Computed values

| compound | space group | case | theory | result | expt. |
|---|---|---|---|---|---|
| As2Se3 | C2/m | sheet, 1 layer | revTPSS | IP 5.1 eV | - |
| Pd-Ni compound PdNi | R-3m | Co replacing Ni, 1-in-16 replacement | PBEsol | unit cell dimension a 2.652 Å; c-axis lattice parameter 12.52 Å; mean distance between the dopant and its 12 nearest neighbours 2.610 Å; relative change in volume per atom 0.035 % | - |
| kesterite SnZnAg2Te4 | - | Sb replacing Sn, 1-in-4 replacement | PBEsol | unit cell dimension a 6.355 Å; c-axis lattice parameter 12.42 Å; mean distance between the dopant and its 4 nearest neighbours 2.877 Å; relative change in volume per atom 0.555 % | - |
| Ga2PAs | R3m | neutral P-on-As antisite (site 1 of 2), 32-atom cell | r2SCAN | calculated width of the largest electronic gap close to E_F 1.540 eV; calculated electronic gap between occupied and empty levels 1.540 eV | undoped Ga2PAs (alloy, F-43m): band gap 2.0 eV (300 K) |